CdHg2S3TeZn in Amm2 was studied in PET-MAD-S 1.6 (machine-learned potential) (remark: without LO-TO splitting), where its highest-frequency Γ mode without LO–TO splitting equals 284 cm^-1. MnNi7 in Fm-3m was studied in HSE06, where its calculated E_gap equals 0.0 eV. Within r²SCAN, BGa4P5 in R3m is found to have a formation energy per atom of -0.4 eV atom⁻¹. Within PET-OMAD-S (machine-learned potential), TiTa2W3 in P4/mmm (remark: without LO-TO splitting) is found to have a highest-frequency Γ mode without LO–TO splitting of 265 cm^-1. Cd3HgTi4 in I4/mmm was studied in BEEF-vdW, where its calculated E_gap equals 0.0 eV. Within DSH, BaSrAlGa3O8 in P3 is found to have a calculated E_gap of 6.9 eV. Within PBEsol, GeO8Si2Sn in C2/m is found to have a formation energy per atom of -2.2 eV atom⁻¹. Ge6SSe4Te in P3m1 was studied in PET-OMat-S (machine-learned potential), where its formation energy per atom equals -0.2 eV atom⁻¹. Within SevenNet-0 (machine-learned potential), NaAgPtCl6 in P312 (remark: without LO-TO splitting) is found to have a highest-frequency Γ mode without LO–TO splitting of 331 cm^-1. Hf2N3W2 in Imm2 was studied in PBEsol, where its mean atomic volume equals 12 Å³/atom. Ba4Sn3GeO12 in P1 was studied in r²SCAN, where its conduction-band effective mass equals 0.48 m0. Bi2ClLuO4 in P4/mmm was studied in PBEsol, where its formation energy per atom equals -2.1 eV atom⁻¹. AgGa2Rh3 in P4/mmm was studied in PBEsol, where its near-Fermi-level density of states (DOS, window half-width ≈ 0.4 eV) equals 0.504 states/eV per atom and its ω_max(Γ) of the simulation cell equals 258.2 cm^-1. KNa2RbSe2 in P4mm was studied in PBEsol+D3(BJ)-ATM, where its conduction-band effective mass equals 0.24 m0. Sr2PbO4 (strontium orthoplumbate) in P2_1/m was studied in revPBE0, where its calculated direct gap Eg,dir equals 3.974 eV. Experimentally, Sr2PbO4 (Pbam) has an optical gap of 1.75 eV (roughly, at room temperature, by diffuse reflectance, on a powder). Within HSE06, BiF4Fr2H2Rb in I4/mmm is found to have a ρ of 5.549 g/cm^3, a mean nearest-neighbour (NN) spacing of 2.541 Å, a unit-cell parameter a of 7.038 Å, a c-axis lattice parameter of 9.889 Å, an average F nearest-neighbor distance of 2.273 Å and an average H nearest-neighbor distance of 2.194 Å.